Lattice constant c: theory against experiment

### BaAl2B2O7 (R32)
| source | value | notes |
|---|---|---|
| r²SCAN | 24.47 Å | calculated |
| PBE | 24.89 Å | calculated |
| PBEsol | 24.54 Å | calculated |
| lab | 24.387 Å | single crystal |
| lab | 24.378 Å | - |

### SrCu2Sb2 (P4/nmm)
| source | value | notes |
|---|---|---|
| r²SCAN | 10.77 Å | calculated |
| PBE | 10.89 Å | calculated |
| PBEsol | 10.66 Å | calculated |
| lab | 10.901 Å | CaBe2Ge2-type tetragonal, 300 K, powder XRD |

### hexagonal NiSe (P63/mmc)
| source | value | notes |
|---|---|---|
| PBE | 5.22 Å | calculated |
| PBEsol | 5.105 Å | calculated |
| r²SCAN | 5.262 Å | calculated |
| rev-vdW-DF2 | 5.197 Å | calculated |
| LDA | 5.041 Å | calculated |
| lab | 5.35 Å | NiAs type |
| lab | 5.33 Å | β, NiAs type |
| lab | 5.356 Å | NiAs type (β), 293 K, Ni-rich phase boundary, cooled from 550 °C, X-ray powder diffraction |

### graphite (C) (P63/mmc)
| source | value | notes |
|---|---|---|
| r2SCAN+D4 | 6.752 Å | calculated |
| r²SCAN | 7.058 Å | calculated |
| LDA | 6.651 Å | calculated |
| PBEsol | 7.283 Å | calculated |
| vdW-DF2 | 7.046 Å | calculated |
| MS2 | 7.185 Å | calculated |
| r2SCAN+rVV10 | 6.673 Å | calculated |
| PBE+D3 | 6.742 Å | calculated |
| lab | 6.73 Å | graphite |
| lab | 6.75 Å | graphite (A9) |
| lab | 6.71 Å | graphite, pyrolytic graphite |